Simulation summary

[r²SCAN] MgRuY [#14]: ρλ figure of merit along the worst transport axis = 28.3 ×10⁻¹⁶ Ω m²
[r²SCAN] N₈Na₄PdU₃ [#12]: density of states effective mass for electrons = 5.4 m0, effective density of states in the conduction band at 300 K = 3.2e+20 per cm³, CB1–CB2 separation = 0.20 eV, effective mass of holes = 3.0 m0, hole DOS effective mass = 5.5 m0, 300 K effective density of valence-band states NV = 3.2e+20 per cm³
[r2SCAN+U] Bi₂CoO₆Ti [#146]: number of electrons in occupied 6s states per Bi atom = 1.8, Bi 6s-band center vs. VBM (occupied states) = -8.63 eV, number of electrons in occupied 6p states per Bi atom = 1.3, Bi 6p-band center vs. VBM (occupied states) = -4.14 eV, number of electrons in occupied 3d states per Co atom = 7.2, Co 3d-band center vs. VBM (occupied states) = -2.64 eV
[r2SCAN shifted to the HSE06 gap] DyHo₃Li₄S₈ [#166]: refractive index n (λ → ∞) = 2.33, clamped-ion dielectric permittivity ε(∞) = 5.42, n(589 nm) = 2.44, long-wavelength Δn = 0.097, birefringence Δn at 589 nm = 0.119, Abbe value = 15
[r2SCAN+rVV10] AgBaPuTe₃ [#63]: Bader volume averaged over Ag sites = 22.4 Å³, Bader volume averaged over Ba sites = 28.6 Å³, Bader volume averaged over Pu sites = 22.8 Å³, Bader volume averaged over Te sites = 41.1 Å³
[r²SCAN] Zn2Ga8Sn [Cmmm]: Zn 3d PDOS at EF (states/eV/Zn atom) = 0.015, Ga 4s PDOS at EF (states/eV/Ga atom) = 0.080, Ga 4p PDOS at EF (states/eV/Ga atom) = 0.32, Sn 5s PDOS at EF (states/eV/Sn atom) = 0.15, Sn 5p PDOS at EF (states/eV/Sn atom) = 0.33
[r2SCAN+U] NaMgVCl6 [P-31c]: theoretical direct gap Eg^dir = 1.57 eV
[r²SCAN] Ca₂Cu₃P₄Pd [#115]: mean net atomic charge of Ca from Bader analysis = 1.43 e, mean net atomic charge of Pd from Bader analysis = -0.32 e, mean net atomic charge of Cu from Bader analysis = 0.13 e, mean net atomic charge of P from Bader analysis = -0.74 e
[r²SCAN] Ti2AlSn [P4/mmm]: density of electronic states at εF = 0.59 per eV per atom
[r²SCAN] AlGaMg₂ [#11]: mean atomic volume = 20.4 Å³/atom
[r²SCAN] Au₂IrLa₅ [#55]: ΔHf = -0.73 eV/atom
[r2SCAN+rVV10] C₁₆H₁₂CoN₂O₆ [#14]: in-plane hole effective mass m*h,∥ = 8.6 m0, hole DOS effective mass = 5.0 m0, 300 K effective density of valence-band states NV = 2.8e+20 per cm³, valence-band separation Ev1 − Ev2 within the VBM spin channel = 0.00 eV, absolute energy difference between the majority- and minority-spin VBMs = 0.65 eV
[r²SCAN] Ag₅CaF₈ [#82]: in-plane electron effective mass m*ab = 7.8 m0, electron effective mass along c = 29 m0
[r²SCAN] PtScY [#189]: absorption cross section per unit volume of a small sphere in water from 400 to 700 nm = 19 μm²/μm³, absorption cross section per unit volume of a small sphere in water from 700 to 1350 nm = 7.5 μm²/μm³
[r²SCAN] CdNi₄Th [#216]: Ni–Ni nearest-neighbor distance = 2.48 Å, shortest Ni–Cd bond length = 2.94 Å, shortest Th–Ni bond length = 2.94 Å
[r²SCAN] VCrB [Pnma]: mean atomic volume = 9.9 Å³/atom
[r²SCAN] Fe₂GaPt [#123]: real part of the dielectric function at 633 nm = -5.4, imaginary part of the dielectric function at 633 nm = 20
[r²SCAN] LaGa2Al [Cmcm]: imaginary part of the interband dielectric function at 3 eV = 14, imaginary part of the interband dielectric function at 5 eV = 10
[r²SCAN] AlCu [#59]: mean net atomic charge of Cu from Bader analysis = -1.15 e, mean net atomic charge of Al from Bader analysis = 1.15 e
[r2SCAN+rVV10] AsCeNSn [#166]: in-plane electron effective mass m*ab = 17 m0, electron effective mass along c = 19 m0
[r2SCAN+rVV10] C₁₁H₆As₂Fe₃O₉ [#36]: EFG tensor eigenvalue Vzz for As = -8.52 ×10²¹ V/m², asymmetry parameter of the electric field gradient at As = 0.89, As quadrupolar coupling constant CQ (absolute value) = 64.1 MHz, As NQR frequency ν_NQR (highest line) = 36.0 MHz
[r²SCAN] Cs₂O₁₃U₂W₂ [#2]: K0 = 34 GPa
[r²SCAN] CN₃Ta₄ [#221]: ΔHf = -0.91 eV/atom
[r2SCAN+U] Ba₂CoLa₂O₁₂Te₂ [#148]: magnetic moment = 0.00 Bohr magnetons per atom [experiment: saturation moment per atom 0.1105 μB (powder, in a saturating field, 1.3 K, pulsed-field magnetisation)]
[r²SCAN] Bi₂CuHf₆ [#189]: Bi quadrupolar coupling constant CQ (absolute value) = 27.6 MHz, Bi NQR frequency ν_NQR (highest line) = 4.60 MHz
[r2SCAN+U] Cl₁₀Cs₃SU₂ [#139]: EFG tensor eigenvalue Vzz for S = 3.59 ×10²¹ V/m², asymmetry parameter of the electric field gradient at S = 0.00, S quadrupolar coupling constant CQ (absolute value) = 6.02 MHz, S NQR frequency ν_NQR (highest line) = 3.01 MHz
[r²SCAN] AlAuLiY [#216]: mean atomic volume = 18.5 Å³/atom
[r²SCAN] Nb14WIn [P4/mmm]: real part of the dielectric function at 633 nm = -12, imaginary part of the dielectric function at 633 nm = 24
[r²SCAN] FeScZr₂ [#62]: shortest Sc–Fe bond length = 2.55 Å, shortest Zr–Fe bond length = 2.55 Å
[r2SCAN+rVV10] Nb₂NiTe₅ [#63]: CIELAB lightness L* = 73, color coordinate a* = -4, CIELAB b* (+ yellow, − blue) = 11, C*ab = 11
[r²SCAN] AuCuSc₂ [#225]: imaginary part of the interband dielectric function at 3 eV = 8.2, imaginary part of the interband dielectric function at 5 eV = 8.1
[r²SCAN] GaRuSr [#129]: Ru quadrupolar coupling constant CQ (absolute value) = 96.8 MHz, Ru NQR frequency ν_NQR (highest line) = 29.1 MHz, EFG tensor eigenvalue Vzz for Ga = 8.96 ×10²¹ V/m², asymmetry parameter of the electric field gradient at Ga = 0.00, Ga quadrupolar coupling constant CQ (absolute value) = 37.1 MHz, Ga NQR frequency ν_NQR (highest line) = 18.5 MHz